V2TiSiC4 (P3m1, #156), +0.75% axial strain in the [0001] direction by DFT-PBEsol => lowest zone-center optical phonon frequency (negative if imaginary) 92.74 cm⁻¹
Cs2NaRhCl6 (P-3m1, #164) by PET-OMAD-S (machine-learned potential) => V/N 29.5 Å3/atom
RbGaGeBr2Cl4 (C2, #5) by DFT-PBEsol => average bond length from Br to its 2 closest atoms 2.664 Å, average bond length from Cl to its 2 closest atoms 2.512 Å
NaYSeTe (I2_12_12_1, #24), biaxial ε∥ = +1.6%, (001) plane by DFT (r2SCAN) => V/N 33.8 Å3/atom
9R-barium ruthenate (R-3m, #166) by DFT (LDA) => V/N 13.1 Å3/atom [lab value: volume 13.78 Å³/atom (diffraction)]
ZrAgIn (P6_3/mmc, #194) by HSE12s => lowest zone-center optical phonon frequency (negative if imaginary) 60.37 cm⁻¹
Sc2RuCo (Fm-3m, #225) by PET-OMAD-S (machine-learned potential) => V/N 15.2 Å3/atom
Cd3ZnTe4 (R3m, #160) by DFT (r2SCAN) (remark: without LO-TO splitting) => ω_max(Γ) 181 cm⁻¹